Calculations on La2CoSnO6 (No. 225) (5 GPa) with PET-OMat-S (machine-learned potential) yield a V/N of 13 A^3/atom.

Calculations on zirconium monosilicide (No. 216) (12 GPa) with MACE-MPA-0 (machine-learned potential) yield a V/N of 24 A^3/atom. Experimentally, ZrSi (Cmcm) at ambient pressure has a volume of 17.49 Å³/atom (diffraction).

With PET-OMAD-S (machine-learned potential), we obtain for NaLiSiH6 (F-43m) (+0.5% uniaxial strain along [111]) a V/N of 10 A^3/atom.

With DFT-PBEsol, we obtain for HfSn2N4 (No. 11) (5 GPa) a V/N of 15 A^3/atom.

Calculations on Rh2Cu (I4/mcm) with MACE-MPA-0 (machine-learned potential) yield a V/N of 14 A^3/atom.

Calculations on GaBNP (P3m1) (at 5 GPa) with WC yield a V/N of 12 A^3/atom.

With SevenNet-l3i5 (machine-learned potential), we obtain for Li2HCl (No. 166) a V/N of 13 A^3/atom.

Calculations on Zn2SeTe (No. 31) with MACE-MPA-0 (machine-learned potential) yield a V/N of 27 A^3/atom.

Calculations on AlBNP (No. 8) with DFT-r2SCAN yield a V/N of 12 A^3/atom.

Calculations on Al3P2As (No. 156) with DFT-PBE yield a V/N of 22 A^3/atom.

With DFT-PBE, we obtain for ScGaSi2O7 (No. 5) a V/N of 11 A^3/atom.

With DFT-r2SCAN, we obtain for TaNb3N4 (No. 12) (2.5 GPa) a V/N of 11 A^3/atom.

Calculations on orthorhombic Ag3Sn with MACE-MPA-0 (machine-learned potential) yield a V/N of 19 A^3/atom. Measurements on Ag3Sn (Pmmn) find a volume of 18.49 Å³/atom (diffraction).

With DFT-PBEsol, we obtain for Li2AgF4 (No. 65) a V/N of 12 A^3/atom.

Calculations on KTi2CP (P4mm) with PET-OMAD-S (machine-learned potential) yield a V/N of 22 A^3/atom.

Calculations on Pb2ZrSnO6 (No. 25) (-0.75% strain applied along the [100] axis) with DFT-PBE yield a V/N of 15 A^3/atom.

Calculations on CoFeB (No. 46) with DFT-PBEsol yield a V/N of 9 A^3/atom.

Calculations on titanium (No. 225) with DFT-PBE yield a V/N of 17 A^3/atom. Experimentally, Ti (P63/mmc) has a volume of 17.66 Å³/atom (diffraction).

With DFT-PBE, we obtain for nickel selenide (No. 186) a V/N of 19 A^3/atom. In the lab, NiSe (P63/mmc) shows a volume of 15.51 Å³/atom (diffraction).

With DFT-PBE, we obtain for In6P5As (No. 21) (under biaxial strain of -0.8% in the (001) plane) a V/N of 27 A^3/atom.

With PET-OMAD-S+D3(BJ) (machine-learned potential), we obtain for InGaAl2N4 (No. 187) a V/N of 11 A^3/atom.

Calculations on K2PdC2 (No. 164) (+2.4% strain applied along the [0001] axis) with vdW-DF-cx yield a V/N of 24 A^3/atom.

Calculations on Ta2O5 (Cmmm) (started as Cmmm) with MACE-MPA-0 (machine-learned potential) yield a V/N of 14 A^3/atom. In the lab, Ta2O5 (Pmmm) shows a volume of 12.73 Å³/atom (diffraction).

With DFT-PBE, we obtain for AlZrCN (No. 123) (under biaxial strain of +1.5% in the (001) plane) a V/N of 12 A^3/atom.